DFT results

Formula  Symmetry  System  Theory  Remark  Result  lab value
Al2SrB2O7  R32  neutral B vacancy defect, periodic cell with 36 atoms  GGA-PBEsol  -  mean outward shift of the defect site's first shell of neighbours -0.105 Å; largest shift of a host atom 0.436 Å  -
AgAl5  C2/m  Cd substituting for Ag, 1 in 6  r2SCAN meta-GGA  -  substitution energy 0.61 eV  -
Sc4YN5  I4/mmm  -  GGA-PBEsol  -  density of states within about 0.4 eV of the Fermi level 0.044 states/eV per atom  -
4H-ZnS  -  -  HSE06 hybrid DFT  -  theoretical widest gap near the Fermi level 3.424 eV; theoretical gap between filled and empty levels 3.424 eV  band gap = 3.85 eV (4H)
InGa2As3  Imm2  (100) surface, 8.2 Å film  HSEsol  -  theoretical band gap 1.64 eV  -
ordered In0.25Ga0.75Te0.25Se0.75  P3m1  biaxially strained by -0.75% in the ordered crystal's own (0001) plane  PBE+D3(BJ)  -  lattice constant a 3.883 Å; lattice constant c 16.51 Å  -
Zr3CN2  P-1  P replacing C, sublattice concentration 1/4  r2SCAN meta-GGA  -  density of states within about 0.4 eV of the Fermi level 0.293 states/eV per atom  -
Ni3Te2  P21/m  (010) surface, 11.5 Å film  r2SCAN meta-GGA  -  work function 4.73 eV  -
NbLiO3  C2/c  -  r2SCAN meta-GGA  -  theoretical band gap 4.08 eV  NbLiO3 (R3c): optical gap = 3.91 eV (UV absorption edge at an absorption coefficient of 20 cm-1)
AlGaInAs3  -  (100)-oriented film, ~8 Å thick ({100} of the parent tetragonal lattice), outermost As replaced by P  r²SCAN+D3(BJ)  -  electron affinity 4.10 eV  -
ScBiSb2Se3Te3  -  Sn substituting for Sb (next to 2 Se and 4 Te) in a sheet, 1 in 4  GGA-PBE  -  lattice constant a 4.147 Å; lattice constant b 7.292 Å; height between the outermost atoms 7.250 Å; mean distance from the doped site to its 6 nearest neighbours 3.033 Å; change in area per atom 0.068 %  -
Li3Hg  Fm-3m  (110)-oriented surface, 6.9 Å thick layer  r2SCAN meta-GGA  doubtful: it includes the strain energy of another functional's geometry  surface energy 0.66 J/m²  -
MgGeN2  R3m  (11-20)-oriented surface, 9.6 Å thick layer  DFT-LDA  -  electron affinity 4.41 eV  -
Al4Bi3LaO12  Im-3m  -  DFT-LDA  doubtful: it includes the strain energy of another functional's geometry  formation energy -2.60 eV per atom  -
As  -  (11-20)-oriented film, around 10 angstroms thick, outermost arsenic swapped out for phosphorus  DFT-LDA  doubtful  work function 5.17 eV  -
C  Fd-3m  (111) surface, 16.4 Å film, hydrogen-capped  GGA-PBEsol  -  surface energy relative to the bulk and H2 molecules -0.946 J/m²  -
H-LaBO3  P2_1/m  (010)-oriented surface, 7.7 Å thick layer  HSE06+D3(BJ)  -  ionization potential 7.32 eV  -
ordered Sn1.5GeSi0.5N4  Pm  -  MACE-MPA-0+D3(BJ) (machine-learned potential)  -  shear modulus (Hill average) 42.98 GPa; Young's modulus (Hill average) 118.0 GPa; Poisson's ratio (Hill average) 0.372; Vickers hardness (empirical estimate) 6.490 GPa  -
wurtzite CdTe  -  (11-20)-oriented surface, 6.9 Å thick layer  PBE0@PBE  -  theoretical band gap 3.18 eV  CdTe (P63mc): band gap = 1.47 eV (film, UV-Vis absorption)
Ga2InAs2Sb  P3m1  (11-20)-oriented surface, 6.4 Å thick layer  GGA-PBEsol  -  electron affinity 4.53 eV  -
Sn4Si3Ge5  Cm  -  PBE+D3(BJ)  -  volume 26.1 Å³ per atom  -
vacancy-ordered double perovskite Cs2PtCl6  Fm-3m  neutral Cs vacancy, 36-atom cell  r2SCAN meta-GGA  doubtful: the moment doesn't fit the electron count, so bands are partly filled on this k-mesh  theoretical widest gap near the Fermi level 2.232 eV; theoretical gap between filled and empty levels 0.000 eV  undoped Cs2PtCl6 (Fm-3m): optical gap = 2.16 eV (powder)
CdPSe3  R-3  nanosheet, 1-layer  rev-vdW-DF2  -  electron affinity 4.50 eV  -
LiFeP  P4/nmm  -  GGA-PBEsol  -  volume 13.1 Å³ per atom  -